Simulation summary

PBEsol+SOC run on AuCu (space group Pm3̄m) finished: formation energy per atom = -0.1 eV per atom; vs measured: AuCu (P4/mmm): formation enthalpy = -18 kJ/mol (at 320 K, by liquid tin solution calorimetry)
SevenNet-0 (machine-learned potential) run on Ba₃MgO (space group Pm3̄m), (001) in-plane biaxial strain of -1% (remark: without LO-TO splitting) finished: ω_max(Γ) = 159 1/cm